First-principles data

BaCo4S4 (space group I4/m) by r2SCAN => E_f -0.7 eV atom⁻¹
cubic Laves phase ZrW2 by r2SCAN => cell volume per atom 19 A^3/atom; vs experimental value: volume = 18.40 Å³/atom (diffraction)
Ac1 Cs3 O8 V2 (space group P-3m1, trigonal) by DD-r2SCANH with spin-orbit coupling => calculated bandgap energy 6.7 eV
Cl2 Cu1 Na3 Se1 (space group P4/nmm, tetragonal) by HSE06 => calculated bandgap energy 1.9 eV
Ag5 Rb1 Se3 (space group P4/nbm, tetragonal) by r2SCAN => total magnetic moment per atom 0.0 μB/atom
Zr2Ti3Si4 (space group P41212) by r2SCAN => E_f -1.0 eV atom⁻¹
La1 Mg1 Na1 Sb2 (space group P3m1, trigonal) by r2SCAN => E_f -0.9 eV atom⁻¹
Al3SbSe4 (space group C2/m) by r2SCAN+rVV10 => calculated smallest direct band-gap energy Eg,dir 1.91 eV
β-NaMnO2 by r2SCAN linear response, Monte Carlo => T_N (linear response) 159 K; vs experimental value: NaMnO2 (α): Néel temperature = 45 K (neutron powder diffraction)
Cs1 Rb1 Se1 (space group Pnma, orthorhombic) by r2SCAN+rVV10 => E_f -1.3 eV atom⁻¹
B1 Cs1 Na2 P2 (space group Cm, monoclinic) by HSE06 => calculated smallest direct band-gap energy Eg,dir 2.66 eV
Ba2 Sn1 (space group Pnma, orthorhombic) by r2SCAN+rVV10 => E_f -0.8 eV atom⁻¹
Al1 Pt2 Tb1 (space group Pnma, orthorhombic) by PBE (remark: 4f moments left out) => total magnetic moment per atom 0.0 μB/atom
Br1 Eu1 O1 (space group P4/nmm, tetragonal) by PBEsol with Hubbard-I f levels => DFT+Hubbard-I bandgap, when zero or bounded by a 4f state 2.9 eV
MnCoNi3Ga4 (space group P4/mmm) by r2SCAN => E_f -0.3 eV atom⁻¹
GaOCl (space group Pca21) by DD-RSH-CAM with spin-orbit coupling => calculated DD-RSH-CAM minimum direct gap minus fundamental gap 0.00 eV